PBEsol predicts that Zn6S5Se (P3m1) has an electron effective mass of 0.16 mₑ.

rSCAN predicts that a 2D sheet of Hf₃S₄Se₂ has an ionization energy of 6.23 eV.

r²SCAN+D3(BJ) gives ordered SnS₀.₅Se₁.₅ (P-3m1, No. 164) (under 1 GPa) a volumetric strain of -3.260 %.

SevenNet-l3i5 (machine-learned potential) predicts that ZrNb₃O₈ (Cm, No. 8) (remark: without LO-TO splitting) has a top zone-centre optical mode of 779 cm⁻¹.

PBE predicts that WReS2Te2 (P-6m2) (remark: doubtful: it includes the strain energy of another functional's geometry) has a formation energy of -0.18 eV per atom.

LDA predicts that VMoSe₃Te (P3m1, No. 156) (lattice parameters set to WMoSe₃Te values) has a net magnetic moment μ of 0.13 μB/atom.

MACE-MPA-0 (machine-learned potential) gives CaF2-type CoSi₂ (under biaxial strain of +0.5% in the (001) plane) a cell volume per atom of 13.0 Å3/atom. Experiment gives unstrained CoSi2 (Fm-3m) a volume of 12.87 Å³/atom (diffraction).

PBE predicts that ScTaPd₂Ge₂ (R3m, No. 160) has a cell volume per atom of 18.7 Å3/atom.